Simulation summary

Crystal; Symmetry; System; lab value; Functional; Remark; Highest optical phonon frequency at Γ [cm^-1]
tetragonal Y3Rh2Au; #123; -; -; DFT-PBEsol; without LO-TO splitting; 192
ordered SnS0.5Se0.5; -; atomically thin sheet; -; PET-OMat-S (machine-learned potential); without LO-TO splitting; 266
cubic Ba2MgUO6; #225; (111) plane strained biaxially by +3%; unstrained Ba2MgUO6 (Fm-3m): highest zone-centre phonon = 753 cm⁻¹ (powder, Raman); DFT-PBEsol; without LO-TO splitting; 718
rhombohedral Cd2Mg5S4Se3; #160; -; -; PET-OMat-S (machine-learned potential); without LO-TO splitting; 371
Zn2SbFe3O8; R-3m; -; -; PET-OMat-S (machine-learned potential); without LO-TO splitting; 624
trigonal Cd3Be3S2Se4; #156; -; -; SevenNet-0 (machine-learned potential); without LO-TO splitting; 573
hexagonal LaSH; #187; -; -; DFT-r2SCAN; without LO-TO splitting; 1097
CrCo2PdN; P4/mmm; -; -; PET-OMat-S (machine-learned potential); without LO-TO splitting; 539
trigonal ordered Sr0.5Ca0.5O; #164; -; -; MACE-MPA-0 (machine-learned potential); without LO-TO splitting; 492
hexagonal UHg2; #191; -; -; DFT-HSE06; "doubtful; without LO-TO splitting"; 110
orthorhombic TaW5Ti; #42; -; -; DFT-PBEsol; without LO-TO splitting; 254
Co2PtPd; Pmmm; -; -; PET-OMat-S (machine-learned potential); without LO-TO splitting; 213
tetragonal CuSnF6; #87; -; -; DFT-PBEsol; without LO-TO splitting; 590
HfZrTi2Ni2Ru2; P-4m2; -; -; DFT-r2SCAN; without LO-TO splitting; 277
hexagonal Zn4AlGaO7; #194; -; -; DFT-PBEsol; without LO-TO splitting; 694
rhombohedral InBi2Se4; #166; -; -; rVV10; without LO-TO splitting; 159
trigonal Al3NiRu; #156; -; -; DFT-HSE06; without LO-TO splitting; 388
tetragonal FeTi2Si2; #127; -; -; PET-OMat-S (machine-learned potential); without LO-TO splitting; 469
monoclinic C4H3BrN2; #14; under 6 GPa; -; PET-OMat-S+D3(BJ) (machine-learned potential); "doubtful: the cell isn't fully relaxed; without LO-TO splitting"; 3180
hexagonal ZrNi2Si; #194; -; -; SevenNet-l3i5 (machine-learned potential); without LO-TO splitting; 352
tetragonal SrCoCuGe2; #119; -; -; MACE-MPA-0 (machine-learned potential); without LO-TO splitting; 220
PtPd2Ni6; C2/m; -; -; EAM (force field); without LO-TO splitting; 262
Hf2GeSiO8; P-4m2; -; -; DFT-PBEsol; without LO-TO splitting; 828
CO2-III; Cmce; +0.75% biaxial strain in the (010) plane; CO2 (alpha-CO2 (cubic), Pa-3): highest zone-centre phonon = 2344 cm⁻¹ (film, 65 K, infrared transmission spectroscopy); HSE06+D3; without LO-TO splitting; 2452
rhombohedral TiRuO3; #166; -; -; DFT-PBEsol; without LO-TO splitting; 806
orthorhombic SnGe3Se3Te; #38; -; -; DFT (LDA); without LO-TO splitting; 187
tetragonal LuAgSe2; #113; -; -; DFT-PBEsol; without LO-TO splitting; 198
tetragonal Cs2RbSbF6; #87; -; -; PET-OMat-S (machine-learned potential); without LO-TO splitting; 417
trigonal Pb2SnS2Te; #156; -; -; PET-MAD-S 1.6 (machine-learned potential); without LO-TO splitting; 217
hexagonal CsNbS2; #187; -; -; vdW-DF-C09; without LO-TO splitting; 405
Sc6Sn2C; P-3m1; -; -; SevenNet-0 (machine-learned potential); without LO-TO splitting; 461
LiZnIn; C2/m; -; -; PET-OMAD-S (machine-learned potential); without LO-TO splitting; 335